DFT results

optB88-vdW run on rock-salt ScN (Fm-3m) (remark: without LO-TO splitting) finished: maximum zone-center phonon frequency (no LO-TO splitting) = 283 1/cm; vs observed: ScN (Fm-3m): highest zone-centre phonon 340.7 cm⁻¹ (film, spectroscopic ellipsometry)
HSE run on HfAgGa (Amm2) finished: volume per atom = 18.1 A^3/atom
rVV10 run on TlIn₃H₄S₄ (#1) finished: lowest optical phonon frequency at Γ (imaginary shown as negative) = 34.44 1/cm
DFT-LDA run on Mg₂SiTe₄ (#121) (remark: doubtful) finished: hole effective mass (harmonic mean over directions) = 0.747 m_0